Calculated properties

diamond cubic elemental silicon(110) (slab thickness 7.7 Å, H-passivated) was studied in revTPSS, where its electron affinity equals 3.64 eV.
Na2MgSeS [I212121, orthorhombic] was studied in LAK (remark: doubtful: the cell isn't fully relaxed), where its formation energy equals -1.31 eV/atom.
Within PBEsol+D3(BJ), ordered LiZnSb0.5P0.5 [P-4m2, tetragonal] (remark: doubtful: the gap is so narrow that the bands may be inverted) is found to have a hole mass (harmonic mean over directions) of 0.140 m_e.
Experimentally, SnS2 (2H polytype, hexagonal layered, P-3m1) has an electron affinity of 4.16 eV (single crystal, (001) face, 300 K, IPES and XPS secondary electron cut-off). stannic sulfide(001) [Fd-3m, cubic] (5.3-Å-thick slab) was studied in BLYP+D3(BJ), where its electron affinity equals 4.48 eV.
Within PW91, Ta3W2C5 [Immm, orthorhombic] is found to have a density of states within about 0.4 eV of the Fermi level of 0.400 states/eV per atom.
Ti4HgPbC2(11-20) [P-6m2, hexagonal] (7.8-Å-thick slab) was studied in r2SCAN (remark: doubtful: it includes the strain energy of another functional's geometry), where its surface energy equals 2.01 J/m2.
Within PBE, the (010) surface of orthorhombic BaCl2 [Pnma] (9.4 Å film) is found to have a surface energy of 0.22 J/m2.
As measured, Rh (Fm-3m) has a volume of 13.75 Å³/atom (diffraction). Within PBE, fcc elemental rhodium is found to have a volume of 14.0 Å³/atom.
A neutral Al vacancy (V_Al) (site 2 of 2) in ordered AlTa0.5Nb0.5O4 [Pnc2, orthorhombic] (48-atom host supercell, chemical potentials taken from the elemental phases) was studied in PBE, where its formation energy equals 11.47 eV.
InGaS3 [Cc, monoclinic] was studied in PET-OMAD-S (machine-learned potential), where its shear modulus (Hill average) equals 17.05 GPa, its Young's modulus (Hill average) equals 41.80 GPa, its Poisson's ratio (Hill average) equals 0.226, its longitudinal speed of sound in a polycrystal equals 3.505 km/s, its transverse speed of sound in a polycrystal equals 2.086 km/s and its elastic Debye temperature equals 239.1 K.
Neutral Br on the I site (Br_I) (next to 3 Sn) in PbSnBr2I2 [R3m, rhombohedral] (24-atom host supercell, chemical potentials taken from the elemental phases) was studied in PBE (remark: doubtful: it includes the strain energy of another functional's geometry), where its formation energy equals -0.36 eV.
Be substituting for Al (site 3 of 3) in GaAlAs2 [P3m1] (1 in 12) was studied in LDA, where its substitution energy equals 1.03 eV.
Within PBE, ordered Ba0.5Sr0.5Cl2(101) [P4/mmm, tetragonal] (8.2-Å-thick slab) is found to have an electron affinity of 1.82 eV.
Within SCAN, a neutral Ge vacancy (V_Ge) in LaMn2Ge2 [I4/mmm, tetragonal] (25-atom host supercell) is found to have a density of states within about 0.4 eV of the Fermi level of 0.686 states/eV per atom, a spin polarisation near the Fermi level of -24.34 %, a net spin moment of the cell of 36.39 μB and a largest spin moment on one atom of 3.768 μB.
Within PBEsol, a Sn-for-Ti substitution (Sn_Ti) (site 1 of 2) in Ti2HfCN2 [Imm2, orthorhombic] (1-in-10 replacement) is found to have a lattice constant a of 3.104 Å, a lattice constant b of 4.363 Å, a lattice constant c of 9.320 Å, a mean distance from the doped site to its 6 nearest neighbours of 2.221 Å and a change in volume per atom of 2.172 %.
Li4Cd2SiGeO8 [C2] was studied in PBE, where its formation energy equals -1.97 eV/atom.
Within PBE+D3(BJ), a (0001)-oriented surface of akimotoite (magnesium metasilicate) [R-3, rhombohedral] (18.3-Å-thick slab) is found to have an ionization energy of 5.30 eV.
Bi substituting for Ge in ThRu2Ge2 [I4/mmm] (1 in 10) was studied in PET-MAD-S 1.6 (machine-learned potential), where its substitution energy equals 1.99 eV.
Within PBEsol, the (111) surface of Ti [Fm-3m] (4.7 Å film) is found to have a density of states within about 0.2 eV of the Fermi level of 2.143 states/eV per atom.
Within MACE-MPA-0 (machine-learned potential), Sb substituting for S in Hg2STe [R3m] (1 in 7) is found to have a substitution energy of 0.46 eV.
The (11-20) surface of CaGaGeH [P3m1] (6.2 Å film) was studied in LAK, where its electron affinity equals 3.68 eV.
ordered Sn0.5Si0.25Ge0.25O2 [Immm, orthorhombic] was studied in PBEsol (remark: doubtful: it includes the strain energy of another functional's geometry), where its formation energy equals -1.91 eV/atom.
Within PBEsol, ordered Ta0.25Nb0.75N(100) [Imm2, orthorhombic] (4.4-Å-thick slab) is found to have a surface energy of 2.85 J/m2.
Within revPBE, CsRbSnF6(11-20) [P3m1, trigonal] (6.2-Å-thick slab) is found to have an electron affinity of 2.21 eV.
Within MACE-MPA-0 (machine-learned potential), ordered Na0.5Li0.5NbO3 [R3, rhombohedral] is found to have a volume of 12.6 Å³/atom.
V substituting for Zr (site 5 of 6) in Zr6Co4GeSi5 [Cm] (16.7% V) was studied in MS2, where its density of states within about 0.4 eV of the Fermi level equals 0.665 states/eV per atom.
A Ge-for-Ga substitution (Ge_Ga) in Cr3Ga [Pm-3n, cubic] (12.5% Ge-doped) was studied in PBEsol, where its lattice constant a equals 4.535 Å, its mean distance from the doped site to its 12 nearest neighbours equals 2.535 Å and its change in volume per atom equals 0.102 %.
A F-for-O substitution (F_O) (next to 1 Cd and 3 Zn) in ordered Cd0.5Zn0.5O [P3m1, trigonal] (1-in-18 replacement) was studied in PBEsol, where its lattice constant a equals 3.404 Å, its lattice constant c equals 5.649 Å, its mean distance from the doped site to its 4 nearest neighbours equals 2.315 Å and its change in volume per atom equals 1.722 %.
Ta5Nb [P2/m, monoclinic] was studied in PBE, where its density of states at the Fermi level equals 1.245 states/eV per atom.
A two-dimensional crystal of VSnS4 [P2/m, monoclinic] (N = 2 layers) was studied in PBE+D3(BJ) (remark: doubtful: the cells may differ in a second way, such as a distortion that only some of them made, so their differences needn't come from the stated change), where its density of states within about 0.2 eV of the Fermi level equals 0.375 states/eV per atom and its spin polarisation near the Fermi level equals 70.82 %.
Experiment gives bulk LiCl (Fm-3m) a band gap of 9.5 eV (approximate, exciton absorption not clearly separated, optical absorption). Within LDA, rock-salt lithium chloride(110) (5.4-Å-thick slab) is found to have a calculated smallest direct gap of 4.547 eV.
A Ga-for-Zn substitution (Ga_Zn) (site 4 of 5) in MgZn5O6 [P3m1, trigonal] (6.67% Ga-doped) was studied in PBEsol, where its lattice constant a equals 3.252 Å, its lattice constant c equals 15.65 Å, its mean distance from the doped site to its 4 nearest neighbours equals 1.888 Å and its change in volume per atom equals 0.666 %.